compound & symmetry & case & functional & remark & result & experimental value \\
\hline
CaYSeS & P4/mmm & 1 + 1 superlattice & HSE06 & - & average volume per atom 23.0 Å³ per atom & - \\
LaScZr2P4 & P21/m & 2 + 2 superlattice & r²SCAN & - & average distance between Sc and its 6 nearest neighbours 2.741 angstrom; average distance between La and its 6 nearest neighbours 2.872 angstrom & - \\
orthorhombic SbNbO4 & Cmc2_1 & - & r²SCAN & - & onset of the high-absorption region (α ≥ 10/μm) 3.196 eV; reflectivity at 589 nm 18.73 %; refractive index at 589 nm 2.526; optical constant k at λ = 589 nm 0.000; refractive index at 193 nm 2.100; optical constant k at λ = 193 nm 1.523 & SbNbO4 (stibiocolumbite, Pna21): refractive index = 2.3977 (at 589 nm, least principal value, natural mineral, may contain Ta) \\
orthorhombic LiAuSe & Cmcm & - & r²SCAN & - & computed Eg 1.19 eV & - \\
In4Sb & P-3m1 & - & HSE06 & doubtful: it includes the strain energy of another functional's geometry & E_form 0.06 eV per atom & - \\
tetragonal Eu4Bi2O & I4/mmm & - & PBEsol & - & cell length a 4.820 angstrom; c 16.72 angstrom; crystal density 8.907 g cm⁻³; nearest-neighbor distance averaged over all atoms 2.752 angstrom; mean nearest-neighbour (NN) separation for europium 2.569 angstrom & a = 4.954, c = 17.367 Å \\
cubic MgZnC & F-43m & 1 + 1 superlattice & RPA@r2SCAN & doubtful: it includes the strain energy of another functional's geometry & E_form 0.23 eV per atom & - \\
monoclinic Al3Ga3N3P2As & Pm & 1 + 1 superlattice & SevenNet-0 (machine-learned potential) & - & speed of sound (shear waves, polycrystal) 2.872 km s⁻¹; Debye temperature from elastic wave velocities 380.2 K & - \\
tetragonal TaAu3Zn2 & P4/mmm & - & LDA & doubtful: it includes the strain energy of another functional's geometry & E_form -0.19 eV per atom & - \\
rhombohedral PtAuAg2 & R3m & - & MACE-MPA-0 (machine-learned potential) & - & E_form -0.01 eV per atom & - \\
half-Heusler YbPdSb & - & - & HSE06 & - & computed Eg 0.00 eV & - \\
monoclinic Hf4V & C2/m & - & HSE06 & - & computed Eg 0.00 eV & - \\
Y3PTe2 & P-3m1 & - & PBEsol & - & computed Eg 0.00 eV & - \\
monoclinic RbAlP & C2/m & - & HSE06 & - & average distance between P and its 3 nearest neighbours 2.449 angstrom & - \\
Ru2NiPt8Au & Pmm2 & 2 + 2 superlattice & r²SCAN & doubtful & E_form 0.06 eV per atom & - \\
monoclinic BiSbNb2O8 & Cm & 1 + 1 superlattice & PBEsol & - & effective mass of electrons 1.04 m₀ & - \\
orthorhombic TiWSi2O8 & Imm2 & 1 + 1 superlattice & HSE06 & - & maximum atom-resolved spin moment 0.009 Bohr magnetons & - \\
Zr6Ga2CN & Amm2 & 2 + 2 superlattice & r²SCAN & - & average volume per atom 17.5 Å³ per atom & - \\
Sb2S2Te & - & two-dimensional structure & r2SCAN+D3(BJ) & - & E_form -0.13 eV per atom & - \\
tetragonal MoWFe2Pt4 & P4/mmm & 2 + 2 superlattice & HISS & - & computed Eg 0.00 eV & - \\
orthorhombic Rb2SrCaAsP & Pmm2 & 1 + 1 superlattice & HSE06 & - & harmonic average of the effective mass of holes over crystal directions 1.006 m₀ & - \\
rhombohedral TaSeS & R-3m & 2 + 2 superlattice & MS-B86bl & - & density of electronic states g(E) within roughly 0.4 eV on either side of the Fermi level 0.479 states/eV per atom & - \\
monoclinic Ca2Mg4Se3S3 & P2/m & 1 + 1 superlattice & HSE06 & - & crystal density 3.405 g cm⁻³; nearest-neighbor distance averaged over all atoms 2.713 angstrom; cell length a 6.725 angstrom; b 3.886 angstrom; c 9.525 angstrom; conventional unit cell angle β 90.05 degrees & - \\
orthorhombic PbS2 (lead disulfide) & Pnnm & - & HSE06 & - & crystal density 5.318 g cm⁻³; nearest-neighbor distance averaged over all atoms 2.365 angstrom; cell length a 5.402 angstrom; b 7.028 angstrom; c 4.463 angstrom; mean nearest-neighbour (NN) separation for sulfur 2.058 angstrom & - \\